First-principles data

According to PBE+D3(BJ), trigonal VSe2 in P-3m1 has a unit cell dimension a of 3.302 Å, a unit-cell edge length c of 5.971 Å, a crystal density of 6.151 g/cm3, a mean nearest-neighbor separation of 2.473 Å and a mean layer spacing of 5.971 Å. Measurements on it find a = 3.358, c = 6.101 Å (1T polytype, 300 K, powder X-ray diffraction).

According to HSE, the (11-20) surface plane of trigonal In2AlNP2 in P3m1 (film thickness 5.8 Å) has a calculated min. direct gap of 1.635 eV.

At the GGA-PBEsol level, the (101) surface plane of tetragonal Cu2TlSe2 in I4/mmm (film thickness 3.7 Å) shows an E_vac − EF of 5.2 eV.

At the optB88-vdW level, Cd2Zn3S5 in R3m shows a calculated band gap Eg of 1.4 eV.

At the LDA level, the (11-20) surface plane of rhombohedral ordered PbS0.8Se0.2 in R-3m (film thickness 6.3 Å) shows an E_vac − EF of 4.4 eV.

According to GGA-PBE, the (001) surface plane of rutile GeO2 (film thickness 7.3 Å) has an E_vac − E_CBM of 6.6 eV.

According to r²SCAN, Fe-site Pt (Pt_Fe) in monoclinic H2PbFe2As2O10 in C2/m (25% Pt substitution) (remark: not the ground state) has a calculated E_LUMO − E_HOMO of 0.000 eV.

At the HSE level, InAl3O6 in R3 shows a calculated band gap Eg of 5.5 eV.

At the GGA-PBE level, the (110) surface plane of B2 ScCu (film thickness 18.5 Å) shows a mean nearest-neighbor separation of 2.733 Å, a film thickness t from the outermost nuclear positions of 16.20 Å and a smallest interatomic separation of 2.672 Å.

At the SevenNet-0 (machine-learned potential) level, Mg3CdH5F3 in Amm2 shows a volume per atom of 12 Å³ per atom.

According to MS2, Ge-site As (As_Ge) (next to 4 Si) in trigonal Si3Ge2Sn in P3m1 (+1% biaxial strain in the (0001) plane (indexed on the ordered cell), 1 in 8) (remark: doubtful) has a net magnetic moment of the simulation cell (spin only) of 0.323 μB and a largest single-site spin moment (m_max) of 0.021 μB.

According to GGA-PBEsol, neutral H at an interstitial site (H_i) in rhombohedral ordered NaCl0.8Br0.2 in R-3m (calculated in a cell of 30 atoms) (remark: doubtful) has a largest single-site spin moment (m_max) of 0.206 μB.

According to GGA-PBEsol, the (11-20) surface plane of trigonal TaWN2 in P3m1 (film thickness 9.1 Å) has a density of states within about 0.2 eV of the Fermi energy of 0.429 states/eV per atom.

At the GGA-PBE level, a neutral K monovacancy (V_K) in rhombohedral KRbSn2O3 in R-3m (calculated in a cell of 28 atoms) shows a calculated widest band gap in the vicinity of the Fermi level of 1.319 eV and a calculated E_LUMO − E_HOMO of 0.000 eV.

According to optB88-vdW, P substituting for C (next to 3 Ti and 3 Zr) in ZrTi2C3 in P-3m1 (1 in 12) has a density of states within about 0.4 eV of the Fermi energy of 0.204 states/eV per atom.

At the GGA-PBEsol level, the (11-20) surface plane of trigonal ordered In0.5Ga0.5As0.5Sb0.5 in P3m1 (film thickness 8.6 Å) shows an ionization energy of 4.9 eV.

According to LDA, the (111) surface of L12 PtNi3 in Pm-3m (8.4 Å film) (remark: doubtful: it includes the strain energy of another functional's geometry) has a specific surface energy of 2.3 J m⁻².

According to GGA-PBE, the (11-20) surface plane of trigonal MgCdZnO3 in P3m1 (film thickness 4.7 Å) has a specific surface energy of 1.2 J m⁻².

At the GGA-PBE level, hexagonal FeSb in P6_3/mmc shows a magnetic moment per atom of 0.6 μB per atom.

According to GGA-PBE, monoclinic ordered Zr0.5Ti0.5O2 in P2_1 (remark: doubtful: it includes the strain energy of another functional's geometry) has an E_form of -3.2 eV/atom. As measured, ZrTiO4 (orthorhombic alpha-PbO2 type, disordered, Pbcn) has a formation enthalpy of -2015 kJ/mol (powder, 298 K, oxide-melt solution calorimetry with tabulated oxide enthalpies).

According to GGA-PBE, HfTaZr6Si8 in Pm has a density of states within about 0.4 eV of the Fermi energy of 0.340 states/eV per atom and a formation energy referenced to the Pm phases of HfZr3Si4 and TaZr3Si4 of -0.557 meV/atom.

At the SevenNet-0 (machine-learned potential) level, the (0001) surface plane of α-quartz SiO2 in P3_221 (film thickness 9.2 Å) shows a specific surface energy of 2.2 J m⁻². Experiment gives SiO2 (quartz, P3121) a mean surface energy of 0.78 J/m² (powder).

According to HSEsol, the (11-20) surface plane of rhombohedral ordered Mg0.4Cd0.2Zn0.4S in R3m (film thickness 7.9 Å) has an ionization energy of 6.8 eV.

At the r²SCAN level, the (11-20) surface plane of trigonal CoAgAl in P3m1 (film thickness 7.0 Å) shows a density of states within about 0.2 eV of the Fermi energy of 0.378 states/eV per atom, a spin polarisation in the vicinity of the Fermi level of -35.74 % and a largest single-site spin moment (m_max) of 1.884 μB.

At the GGA-PBE level, the (100) surface plane of tetragonal YNi2Si2 in I4/mmm (film thickness 7.9 Å) shows an E_vac − EF of 4.2 eV.

At the LDA level, a 2D slab of hexagonal BN in P-6m2 (2-layer stack) (remark: doubtful) shows an ionization energy of 6.3 eV.

According to GGA-PBE, the (001) surface plane of cubic RbBH4 in F-43m (film thickness 17.4 Å) has an ionization energy of 6.6 eV.

At the r²SCAN level, the (010) surface of TaWMo in Amm2 (6.8 Å film) shows a calculated band gap Eg of 0.0 eV.

At the HSE06@PBE level, the (100) surface plane of orthorhombic SnHfO4 in Cmmm (film thickness 10.2 Å) shows an E_vac − E_CBM of 5.6 eV.

At the r2SCAN+D3(BJ) level, a neutral Mo monovacancy (V_Mo) (site 1 of 3) in monoclinic ordered W0.25Mo0.75S0.5Se1.5 in Cm (calculated in a cell of 24 atoms) shows a calculated E_LUMO − E_HOMO of 0.162 eV.

At the HSE06@PBE level, the (100) surface plane of tetragonal BSbO4 in I-4 (film thickness 7.2 Å) shows an E_vac − E_CBM of 3.2 eV.

At the PW91 level, a thin (001)-oriented layer of TaAl12 (thickness t ≈ 8 Å) (remark: doubtful) shows a density of states within about 0.2 eV of the Fermi energy of 0.403 states/eV per atom.